1. Ac3Ge2S3 (space group I4/mmm): r2SCAN+rVV10 net magnetic moment 0.00 μB per atom
2. LiSr2AgH6 (space group Fm-3m): r2SCAN+rVV10 volume 11.7 Å³ per atom
3. Ca₃PbS₄ (space group Cmmm): HSE06 theoretical band gap 3.11 eV
4. Ni₂Cu₂Al (space group I4/mmm): r²SCAN formation energy -0.26 eV per atom
5. smithsonite (zinc(II) carbonate): r²SCAN mean electron effective mass 0.71 electron masses
6. LaFeAsO (space group P4/nmm), double counting: following, kelvin: 600: PBEsol+DMFT at 600 K, paramagnetic paramagnet's gap by DMFT 0.0 eV, paramagnet's largest lasting local moment along one axis by DMFT 2.9 μB, largest instantaneous local moment along one axis by DMFT 3.09 μB
7. orthorhombic tin difluoride, start: r²SCAN: GW (G0W0 from r2SCAN) theoretical band gap 5.60 eV
8. lithium aluminum diselenide (space group Pna2₁): HSE06 with spin-orbit coupling spin splitting at the conduction edge in HSE06 0.000 meV, band gap with spin-orbit coupling in HSE06 4.11 eV, share of the valence edge's spins on one axis in HSE06 100 %, spin splitting at the valence edge in HSE06 2 meV, Rashba coefficient of the conduction edge in HSE06 0.01 eV Å, Rashba coefficient of the valence edge in HSE06 0.14 eV Å [measured: band gap = 3.6 eV (powder, optical band gap)]
9. orthorhombic calcium metagermanate perovskite: HSE06 theoretical least direct gap 3.96 eV
10. GaSnGeP (space group R3m): HSE06 theoretical least direct gap 0.16 eV, density 4.93 g/cm³
11. zinc tantalate (space group R3): r²SCAN volume 12.1 Å³ per atom [measured: ZnTa2O6 (Pbcn): volume = 11.32 Å³/atom (diffraction)]
12. CaB₃O₅F (space group P2₁): r²SCAN (remark: without LO-TO splitting) highest zone-center phonon frequency 1541 cm⁻¹
13. cubic strontium metagermanate: HSE06 volume 10.9 Å³ per atom [measured: SrGeO3 (C2/c): volume = 15.91 Å³/atom (293 K, diffraction)]
14. TaIr (space group Pmma): r²SCAN volume 15.8 Å³ per atom [measured: volume = 15.47 Å³/atom (diffraction)]
15. LN-type zinc metatitanate: DD-r2SCANH with spin-orbit coupling excess of the least direct gap over the band gap by DD-r2SCANH 0.08 eV
16. In₃O₃(BO₃) (space group R3): r²SCAN density-of-states mass of the electrons 0.28 mₑ, electron mass in the lightest direction 0.26 mₑ, electron mass in the heaviest direction 0.35 mₑ, electrons' distance to the next band at their edge 3.86 eV, density-of-states mass of the holes 7.58 mₑ, hole mass in the lightest direction 1.80 mₑ